Simulation summary

| Crystal | Symmetry | Case | Functional | Remark | Result | lab value |
|---|---|---|---|---|---|---|
| LiFeTiO$_4$ | Cm, No. 8 | - | r²SCAN+U | the magnetic order is undecided | ferromagnetic stabilization energy relative to the lowest competing magnetic order -76 meV per magnetic atom | - |
| NaLuSe2 | P63/mmc | - | r2SCAN meta-GGA | - | formation energy -1.9 eV per atom | - |
| α-tin monoxide | P4/nmm, No. 129 | - | r²SCAN+U | - | calculated minimum vertical gap between the valence and conduction bands 2.36 eV | smallest direct gap = 2.27 eV |
| KCdCrO$_3$ | P3m1, No. 156 | start: HSE06 | spin-polarised G0W0 from HSE06 (with PBE+U's spin-orbit coupling added) | - | G0W0(HSE06) quasiparticle gap including SOC 4.03 eV; splitting between majority- and minority-spin CBMs (HSE06-based G0W0, SOC included) 0.12 eV; E(lowest empty d) − E$_{CBM}$ (G₀W₀/HSE06 + SOC) 0.42 eV | - |
| Gd$_2$SbO$_4$Cl | I4/mmm, No. 139 | - | r²SCAN+rVV10 | - | calculated minimum vertical gap between the valence and conduction bands 2.44 eV | - |
| cesium tetrachlorogallate (CsGaCl$_4$) | I4$_1$/a, No. 88 | - | DFT (PBE) | - | ρ$_{calc}$ 2.56 g/cm³; energy above the lowest-energy combination of other phases 16 meV/atom; cohesive energy per atom 3.08 eV per atom | - |
| CoTiO$_2$(OH)$_3$ | P1, No. 1 | - | r²SCAN+rVV10 | - | ρ$_{calc}$ 3.76 g/cm³; energy above the lowest-energy combination of other phases 65 meV/atom; cohesive energy per atom 4.90 eV per atom | - |
| YVO$_3$ | Pnma, No. 62 | - | DFT (PBE) | - | volume per atom 11 Å³/atom | volume = 11.14 Å³/atom (diffraction) |
| La$_3$BiO$_4$Cl$_4$ | P4mm, No. 99 | - | r²SCAN+D3 | - | volume per atom 19 Å³/atom | - |
| Mg$_2$SeS | R$\bar{3}$m, No. 166 | - | r²SCAN+rVV10 | - | volume per atom 19 Å³/atom | - |
| Mn$_2$Rh | I4/mmm, No. 139 | - | r2SCAN meta-GGA | - | largest atom-resolved magnetic moment 3.82 μ_B; μ_0M_s 0.00 T; unsigned degree of spin polarisation at E$_F$ 0.0 %; ferromagnetic stabilization energy relative to the lowest competing magnetic order -381 meV per magnetic atom | - |
| potassium molybdate (K$_2$MoO$_4$) | C2/m, No. 12 | - | DFT (PBE) | - | ρ$_{calc}$ 2.95 g/cm³; energy above the lowest-energy combination of other phases -149 meV/atom; cohesive energy per atom 5.08 eV per atom | density = 3.105 g/cm³ (monoclinic, X-ray powder diffraction) |